Within r²SCAN+SOC, SrRu2S4O2 (C2) (+1% (001) biaxial strain) is found to have a theoretical energy gap of 0.00 eV.

Within HISS, intermetallic WCu4 (I4/m) is found to have a theoretical energy gap of 0.00 eV.

YNiB2 (yttrium nickel boride) (Amm2) was studied in LAK, where its theoretical energy gap equals 0.00 eV.

LaInSe2 (lanthanum indium selenide) (Pmn21) was studied in hybrid DFT (HSE06), where its theoretical energy gap equals 1.67 eV.

L12 VRh3 (uniaxially strained by +1.2% along [001]) was studied in HISS, where its theoretical energy gap equals 0.00 eV.

Within hybrid DFT (HSE06), SnGeSi6 (Pm) is found to have a theoretical energy gap of 0.44 eV.

Within r²SCAN-L, GeClBr (C2/m) (under 1 GPa pressure) is found to have a theoretical energy gap of 2.54 eV.

AlTlP2 (I-42d) was studied in hybrid DFT (HSE06), where its theoretical energy gap equals 1.73 eV.

VW3N4 (vanadium tungsten nitride) (Amm2) was studied in HSE03+SOC, where its theoretical energy gap equals 0.00 eV.

Within evGW0@PBEsol, wurtzite InP (P63mc) (-4.5% (10-10) biaxial strain) is found to have a theoretical energy gap of 1.17 eV. In experiments on InP (P63mc), the band gap is 1.42 eV (nanostructure, 300 K, photoluminescence).

Within hybrid DFT (HSE06), In2GaN3 (indium gallium nitride) (P-3m1) is found to have a theoretical energy gap of 1.47 eV.

Rb2Sc2F4Br3Cl (I4mm) was studied in TASK, where its theoretical energy gap equals 4.78 eV.